DFT results

Compound, Space group, measured, Functional, Result
HfNi3H4, I-42m, -, r²SCAN, crystal density 9.75 g/cm³; energy relative to the most stable decomposition products 18 meV atom⁻¹; cohesive energy of the solid 3.97 eV atom⁻¹; density of states at the Fermi level 0.16 per eV per atom
K₃SrCo₄O₈, No. 81, -, r2SCAN+U, atomic volume 14.5 Å3/atom
Mn(OH)₃·H₂O, No. 7, -, r2SCAN+rVV10, calculated band gap 1.46 eV
LuAsOBr, No. 164, -, r²SCAN, magnetic moment 0.00 μB/atom
LuAl3SbSe5, P-31m, -, r2SCAN+rVV10, calculated band gap 1.13 eV
FeNi₃, No. 166, -, r²SCAN, heat of formation -0.12 eV atom⁻¹
Rb₂CuInI₆, No. 14, -, r2SCAN+rVV10, calculated band gap 0.58 eV
LaAgSeI₂, No. 166, -, r2SCAN+rVV10, atomic volume 35.9 Å3/atom
LiAgAl₂S₄, No. 82, -, r2SCAN+rVV10, magnetic moment 0.00 μB/atom
MnTcO₃, No. 146, -, r2SCAN+U, magnetic moment 0.00 μB/atom
PdSeS, No. 14, -, r²SCAN, atomic volume 21.7 Å3/atom
CaPt₂Al, No. 166, -, r²SCAN, atomic volume 20.1 Å3/atom
CuAuI2, P-42m, -, r2SCAN+rVV10, heat of formation -0.04 eV atom⁻¹
Ca₆NiGaSn, No. 71, -, r²SCAN, atomic volume 29.4 Å3/atom
NaHF2, R-3m, density = 2.14 g/cm³, r²SCAN, crystal density 2.22 g/cm³; energy relative to the most stable decomposition products -31 meV atom⁻¹; cohesive energy of the solid 3.68 eV atom⁻¹
antiperovskite Ti₃AlC, -, -, GGA-PBE, atomic volume 14.6 Å3/atom
EuSe2, I4/mcm, "saturation moment per atom = 2.333 μB (tetragonal, single crystal, in a saturating field, 2 K, isothermal magnetisation)", GGA-PBE, maximum local magnetic moment 6.73 Bohr magnetons; saturation magnetic polarisation Js 1.03 T; magnitude of the spin polarization at the Fermi level 47 %; energy by which FM order is favored over the best competing order 1 meV per magnetic atom
AgCd2GaS4, Pmn21, "band gap = 2.28 eV (single crystal, 297 K, optical absorption edge)", HSE06, calculated band gap 2.22 eV
CrAsS, No. 198, -, r2SCAN+rVV10, heat of formation -0.62 eV atom⁻¹
Ru₂Ge, No. 62, -, r2SCAN+rVV10, magnetic moment 0.00 μB/atom
RbBi₃O₄F₂, No. 38, -, r²SCAN, heat of formation -1.69 eV atom⁻¹
VRh3Ge2, P21/m, -, r²SCAN, atomic volume 14.1 Å3/atom
BaPbBr4, P321, -, r2SCAN+rVV10, heat of formation -1.79 eV atom⁻¹
Ca₃Ta₂Mo₂O₁₂, No. 6, -, r2SCAN+U, crystal density 6.07 g/cm³; energy relative to the most stable decomposition products 35 meV atom⁻¹
Be3SiB2, I-42d, -, GGA-PBE, bulk modulus 160 GPa
rutile NiF2, P42/mnm, bulk modulus = 120.7 GPa (adiabatic), r2SCAN+U, bulk modulus 124 GPa
MgAu₆Sb, No. 225, -, r2SCAN+rVV10, crystal density 15.19 g/cm³; cohesive energy of the solid 3.52 eV atom⁻¹; density of states at the Fermi level 0.277 per eV per atom
CsLa2Br4Cl, I4/mcm, -, HSE06+D3, calculated Eg (direct) 0.82 eV; crystal density 5.16 g/cm³
Rb₂NiF₅, No. 123, -, HSE06, heat of formation -2.54 eV atom⁻¹
Cs₃TeI, No. 221, -, HSE06, calculated Eg (direct) 1.99 eV
zirconium trisulfide, No. 11, "formation enthalpy = -619.8 kJ/mol (powder, assessed value from Chemical Thermodynamics of Zirconium)", HSEsol, heat of formation -1.43 eV atom⁻¹
Rb₅Co₂O₇, No. 64, -, r2SCAN+U, maximum local magnetic moment 2.85 Bohr magnetons; saturation magnetic polarisation Js 0.00 T; energy by which FM order is favored over the best competing order -235 meV per magnetic atom